Computed values

Within r²SCAN, Ge$_2$HfTa$_2$V [Amm2] (at 6 GPa) is found to have a calculated bandgap of 0.00 eV. Within GGA-PBE, BrLi [P6$_3$mc] (keeping the LiCl lattice) is found to have a calculated bandgap of 5.27 eV. Measurements on unstrained BrLi (Fm-3m) find a band gap of 7.6 eV. Within GGA-PBEsol, hexagonal perovskite Cl$_3$CsMg (+1% (0001) biaxial strain) is found to have a calculated bandgap of 4.90 eV. In experiments on unstrained Cl3CsMg (P63/mmc), the band gap is 8.5 eV. Cd$_2$LaNaP$_4$Zn$_2$ [Pm] was studied in LDA, where its calculated bandgap equals 0.66 eV. CoFe$_8$Mn$_3$ [R32] (-2.25% axial strain in the [1-100] direction) was studied in r2SCAN+rVV10, where its calculated bandgap equals 0.00 eV. Within GGA-PBEsol, CsI$_3$Pb [I4/mcm] is found to have a calculated bandgap of 1.29 eV. Ga3AlN4 [P3m1] (+2.4% biaxial strain in the (10-10) plane, other dimensions held) was studied in GGA-PBE, where its calculated bandgap equals 2.01 eV. When Al0.25Ga0.75N (alloy) is measured, the optical gap is 4.2 eV (film, nanostructure, 10 K, approximate absorption edge, waveguide layer in GaN quantum dot heterostructure, photoluminescence excitation). CdNSbSi [P3m1] (at 1.5 GPa) was studied in r²SCAN, where its calculated bandgap equals 0.00 eV. Within GGA-PBE, Li$_2$NbO$_6$Ta [C2] (+1.5% axial strain in the [010] direction) is found to have a calculated bandgap of 3.77 eV. Within LDA, SnPbO3 [Amm2] (on the lattice of SnGeO3) is found to have a calculated bandgap of 1.62 eV. In the lab, unstrained SnPbO3 (Fd-3m) shows a band gap of 2.8 eV (powder, UV-vis diffuse reflectance). CdPPt$_2$Y [P4/nmm] was studied in GGA-PBEsol, where its calculated bandgap equals 0.00 eV. Within GGA-PBE, Au2ZnSnTe4 [I-42m] (+3.38% shear strain between [110] and [001]) is found to have a calculated bandgap of 0.00 eV.